When Ca3SiO (Pnma) is measured, the band gap is 0.87 eV (powder, diffuse reflectance). According to HSE06, orthorhombic inverse perovskite Ca3SiO (space group Pnma) has a calculated band gap of 0.61 eV.
At the r2SCAN level, MoBa2O4 (space group I4/mmm) shows a calculated band gap of 0.00 eV.
According to HSE06, Lu5Bi3S12 (space group P21/m) has a calculated band gap of 2.47 eV.
According to r2SCAN, Ba7I2F12 (space group I4/mmm) has a calculated band gap of 4.54 eV.
At the r²SCAN+U level, wilhelmkleinite (ZnFe2As2O10H2) shows a calculated band gap of 2.96 eV.
According to r²SCAN+rVV10, Sn4In7Zn4MoSb15I (space group P1) has a calculated band gap of 0.35 eV.
According to DD-r²SCANH with spin-orbit coupling, Lu2O2CN2 (space group P-3m1) has a calculated band gap of 6.10 eV.
According to HSE06, ThCo2Nd2SrO8 (space group P4/mmm) (remark: 4f levels left out) has a calculated band gap of 2.86 eV.
According to HSE06+D3, Li4MgAs2 (space group R-3m) has a calculated band gap of 1.00 eV.
Measurements on MoN (phase not stated) find a band gap of 0 eV (a metal, no gap). According to PBEsol, NbO-type MoN has a calculated band gap of 0.00 eV.
According to r2SCAN, Ir2NbGa (space group P4/nmm) has a calculated band gap of 0.00 eV.
According to HSE06, BiSr2BaI3 (space group P3121) has a calculated band gap of 1.69 eV.
According to r²SCAN+rVV10, Mo5N6 (space group P6322) (no spin) has a calculated band gap of 0.00 eV.
At the r²SCANh level, NiGe2F6 (space group Pa-3) shows a calculated band gap of 4.89 eV.
Measurements on V2Mg3O8 (Cmce) find an optical gap of 3.85 eV (fundamental absorption boundary, optical absorption). At the HSE06 level, V2Mg3O8 (space group P4332) shows a calculated band gap of 5.17 eV.
At the HSE06 level, PaHfO4 (space group P2/c) shows a calculated band gap of 2.54 eV.
According to r²SCAN+rVV10, V2Tl3KSb2O12 (space group Pm) has a calculated band gap of 2.34 eV.
At the HSE06+D3 level, W7S30 (space group P1) shows a calculated band gap of 2.40 eV.
According to HSE06, Y6Ge2SiS14 (space group P3) has a calculated band gap of 1.97 eV.
According to HSE06, MgBi2O4 (space group P42/mbc) has a calculated band gap of 3.31 eV.
Experiment gives SnS2 (hexagonal, P-3m1) a band gap of 2.3 eV. According to G0W0 with spin-orbit coupling, SnS2 (space group R-3m) has a calculated band gap of 2.48 eV.
According to r²SCANh, Ag2In2TeSe3 (space group C2) has a calculated band gap of 0.98 eV.
At the r²SCAN+rVV10 level, Ag2Al2Sn3GeS8 (space group P21) shows a calculated band gap of 2.09 eV.
At the HSE06 level, Y3La5O12 (space group Pm) shows a calculated band gap of 4.96 eV.